r²SCAN predicts that TiSiO₄ [Cmmm] has a V/N of 9.1 A^3/atom.
GGA-PBE gives Zn₂Cd₃Se₄Te [Cm] a V/N of 28.4 A^3/atom.
r2SCAN+rVV10 gives B2 TiPt [Pm-3m] a V/N of 15.7 A^3/atom. In experiments on it, the volume is 16.26 Å³/atom (diffraction).
PET-MAD-S 1.6 (machine-learned potential) gives ZnPbSe₂ [R3̄m] a V/N of 23.7 A^3/atom.
LDA gives VMgBaO₄ [I4mm] a V/N of 13.4 A^3/atom.
SevenNet-0+D3(BJ) (machine-learned potential) gives HfZrO4 [P-4m2] (-0.8% biaxial strain in the (001) plane) a V/N of 11.1 A^3/atom.
GGA-PBE predicts that NiCO₃ [R3̄c] (AFM, alternating (0001) planes) has a V/N of 9.2 A^3/atom. Experiment gives NiCO3 (R-3c) a volume of 8.98 Å³/atom (diffraction).
AM05 gives AgI [Fm3̄m] a V/N of 27.4 A^3/atom. Measurements on AgI (P6mm) find a volume of 34.45 Å³/atom (diffraction).
PET-OMAD-S+D3(BJ) (machine-learned potential) predicts that V₃SeI₇ [P6₃mc] (pressurized to 2 GPa) has a V/N of 24.4 A^3/atom.
CHGNet 0.3.0 (machine-learned potential) gives anti-K2NiF4-type Ca₄Sb₂O a V/N of 25.6 A^3/atom. In experiments on it, the volume is 25.53 Å³/atom (diffraction).
PET-OMAD-S (machine-learned potential) gives MoP [P-6m2] a V/N of 14.1 A^3/atom. Measurements on it find a volume of 14.35 Å³/atom (diffraction).
MACE-MPA-0 (machine-learned potential) gives NiCu₅ [P6̄m2] a V/N of 11.8 A^3/atom.
PET-MAD-S 1.6 (machine-learned potential) predicts that GaAg₂YH₈ [I4̄] has a V/N of 10.5 A^3/atom.
GGA-PBE gives ZnHgTe₂ [P4̄m2] a V/N of 33.1 A^3/atom.
GGA-PBEsol gives Pd2GeSi [Pmn21] (-2% biaxial strain in the (100) plane) a V/N of 15.1 A^3/atom.
GGA-PBE gives B2 NiSi [Pm3̄m] a V/N of 11.4 A^3/atom. When NiSi (Pnma) is measured, the volume is 12.10 Å³/atom (diffraction).
MACE-MPA-0 (machine-learned potential) predicts that Li4CoAuIn2 [R3m] has a V/N of 16.3 A^3/atom.
GGA-PBEsol predicts that B₂AsSb [P3m1] has a V/N of 15.8 A^3/atom.
r²SCAN predicts that Zn₄S₃Te [Cm] (-2% biaxial strain parallel to (001)) has a V/N of 21.2 A^3/atom.
GFN1-xTB (tight binding) gives GeSi₃ [R3m] a V/N of 22.5 A^3/atom.
GGA-PBE gives VTiO₄ [P2₁/c] a V/N of 10.3 A^3/atom.
GGA-PBEsol gives Ba2SrTi3O9 [Cm] (+1.5% biaxial strain in the (001) plane) a V/N of 12.7 A^3/atom.
SevenNet-l3i5 (machine-learned potential) gives bcc Pd a V/N of 15.6 A^3/atom. As measured, Pd (Fm-3m) has a volume of 14.71 Å³/atom (diffraction).
PET-OMAD-S (machine-learned potential) gives 8H-ZnS a V/N of 19.2 A^3/atom. Measurements on it find a volume of 19.71 Å³/atom (8-layer polytype, diffraction).